Computed values

Cd7S6Se in R3m, no. 160, Te dopant on a S site (site 2 of 6), 1 in 18 by DFT (r2SCAN) → lattice constant a 4.203 Å, lattice constant c 72.11 Å, mean distance from the doped site to its 4 nearest neighbours 2.782 Å, change in volume per atom 1.616 %
tetragonal Fe2B in I4/mcm, no. 140 by DFT (r2SCAN) → lattice constant a 5.088 Å, lattice constant c 4.237 Å [measured: a = 5.078, c = 4.249 Å (tetragonal)]
Ta2Ti6Si5Ge3 in Pm, no. 6, Mo dopant on a Ta site (next to 3 Ge, 5 Si, 2 Ta and 2 Ti), 1 in 4 by DFT (r2SCAN) → lattice constant a 8.723 Å, lattice constant b 3.583 Å, lattice constant c 8.818 Å, mean distance from the doped site to its 12 nearest neighbours 2.820 Å, change in volume per atom -0.587 %
BaSnRhGe2 in Fmm2, no. 42 by DFT (r2SCAN) → lattice constant a 6.602 Å, lattice constant b 6.616 Å, lattice constant c 10.54 Å, density 7.277 g/cm³, mean distance to the nearest neighbour 2.730 Å, mean distance from Sn to its 5 nearest neighbours 2.837 Å
WPt3Cu2 in P4/mmm, no. 123 by DFT (r2SCAN) → lattice constant a 2.784 Å, lattice constant c 10.93 Å, density 17.57 g/cm³, mean distance to the nearest neighbour 2.661 Å, shortest distance between two atoms 2.616 Å
W2As3 in C2/m, no. 12 by DFT (r2SCAN) → lattice constant a 13.35 Å, lattice constant b 3.321 Å, lattice constant c 9.610 Å [measured: a = 13.322, b = 3.277, c = 9.593 Å (295 K, powder XRD, on the paper's own axes)]
CaRh3GaGe in P-6m2, Li substituting for Ga, 1 in 6 by DFT (r2SCAN) → lattice constant a 5.636 Å, lattice constant c 3.709 Å, mean distance from the doped site to its 6 nearest neighbours 2.501 Å, change in volume per atom -0.448 %
Mg8SiSn3 in Pm-3m, In substituting for Sn, 1 in 6 by DFT (r2SCAN) → lattice constant a 6.659 Å, mean distance from the doped site to its 8 nearest neighbours 2.875 Å, change in volume per atom 0.148 %
PuCo2Si2 in Fmmm, Ni substituting for Co, 1 in 12 by DFT-PBEsol → lattice constant a 5.384 Å, lattice constant b 5.394 Å, lattice constant c 9.766 Å, mean distance from the doped site to its 4 nearest neighbours 2.280 Å, change in volume per atom 0.097 %
TiSTe in P2/m by r²SCAN+D3(BJ) → lattice constant a 6.204 Å, lattice constant b 3.485 Å, lattice constant c 6.466 Å
fluorite-type AuIn2, Ge dopant on an In site, 1 in 16 by DFT (r2SCAN) → lattice constant a 6.556 Å, mean distance from the doped site to its 4 nearest neighbours 2.789 Å, change in volume per atom -0.817 %
KIBr2 in R-3m, no. 166 by DFT (r2SCAN) → lattice constant a 5.234 Å, lattice constant c 24.64 Å
Sr4CdInSi2 in Pmm2, no. 25 by DFT (r2SCAN) → lattice constant a 4.489 Å, lattice constant b 4.755 Å, lattice constant c 11.98 Å, density 4.116 g/cm³, mean distance to the nearest neighbour 3.065 Å, mean distance from Si to its 2 nearest neighbours 2.744 Å
Zr3TiTe8 in C2/m, no. 12 by r²SCAN+D3(BJ) → lattice constant a 27.60 Å, lattice constant b 3.934 Å, lattice constant c 6.799 Å
K2NiF4-type Ca2SiO4, Se dopant on an O site (next to 2 Si), 5% Se by hybrid DFT (HSE06) → lattice constant a 3.743 Å, lattice constant c 11.48 Å, mean distance from the doped site to its 2 nearest neighbours 2.319 Å, change in volume per atom 8.681 %
Y8GaSb3Te4 in R-3m, no. 166 by DFT (r2SCAN) → lattice constant a 8.720 Å, lattice constant c 21.43 Å